First-principles data

SnGa2Si3O11 (P1)
functional: SevenNet-l3i5+D3(BJ) (machine-learned potential)
cell volume per atom: 14 Å3/atom

ordered Cd0.6Zn0.4Se0.8Te0.2 (Cm), at 2 GPa
functional: DFT (PBEsol)
cell volume per atom: 26 Å3/atom

Cu3Mg2Sb (R-3m)
functional: r2SCAN-L
cell volume per atom: 16 Å3/atom

Pt6Sc2YCa3 (C2)
functional: SevenNet-l3i5 (machine-learned potential)
cell volume per atom: 22 Å3/atom

Li2CsAs (R-3m)
functional: DFT-LDA
cell volume per atom: 25 Å3/atom

ordered Sn0.5Ge0.5O (P4mm), -1.5% biaxial strain in the (001) plane
functional: DFT-LDA
cell volume per atom: 14 Å3/atom

NiCo2Si3 (C2/m)
functional: BEEF-vdW
cell volume per atom: 11 Å3/atom

Ga2SbBi (I-42d)
functional: r2SCAN-L
cell volume per atom: 31 Å3/atom

silicon tetrafluoride (I-43m)
functional: HSE06+D3
remark: doubtful: two programs disagree under rVV10
cell volume per atom: 16 Å3/atom
measured: volume 15.83 Å³/atom (diffraction)

CuTaHf (P4/nmm)
functional: DFT (PBEsol)
cell volume per atom: 17 Å3/atom

CuBa2 (C2/m)
functional: r2SCAN+rVV10
cell volume per atom: 39 Å3/atom

RbNa4CuO2Se (P4/mmm)
functional: r2SCAN+D3(BJ)
cell volume per atom: 21 Å3/atom